Calculated properties

HSE06@PBE gives GaAlO3 (R3m) (+0.5% biaxial strain in the (0001) plane) a calculated bandgap of 3.6 eV. Experiment gives GaAlO3 (alloy, R-3c) a band gap of 6.45 eV (film, XPS energy-loss onset). PBE0 gives CdHgS2 (P3m1) (at 2 GPa) a calculated bandgap of 2.0 eV. HSE06 predicts that In3P2Sb (I-4m2, no. 119) (on the lattice of In3P2As) has a calculated bandgap of 1.0 eV. mBJ predicts that AlBNP (P3m1, no. 156) (-1.5% uniaxial strain along [1-100]) has a calculated bandgap of 2.1 eV. HSE06@PBE gives fluorite-type strontium chloride (Fm-3m, no. 225) (-1.5% uniaxial strain along [111]) a calculated bandgap of 6.7 eV. In the lab, unstrained SrCl2 (Fm-3m) shows a band gap of 7.5 eV (Cl K and L2). GW (G0W0@PBEsol) gives 1T-tin disulfide (-3% biaxial strain in the (0001) plane) a calculated bandgap of 2.0 eV. Experiment gives unstrained SnS2 (P-3m1) a band gap of 2.17 eV. PBE predicts that Ti2TaNbC4 (P4/mmm, no. 123) has a calculated bandgap of 0.0 eV. WC predicts that antifluorite sodium oxide (at 10 GPa) has a calculated bandgap of 2.6 eV. HSE06 gives antifluorite beryllium carbide (at 10 GPa) a calculated bandgap of 2.0 eV. GW (G0W0@PBE) predicts that B1 strontium selenide has a calculated bandgap of 3.5 eV. In experiments on it, the band gap is 3.81 eV (NaCl type, single crystal, 2 K, indirect, X conduction band to Γ valence band). LDA predicts that ordered AgIn0.5Ga0.5 (P4/mmm, no. 123) has a calculated bandgap of 0.0 eV. r2SCAN+D4 gives beryllium (P63/mmc, no. 194) (at 3 GPa) a calculated bandgap of 0.0 eV. In the lab, Be (P63/mmc) at ambient pressure shows a band gap of 0 eV (a metal, no gap).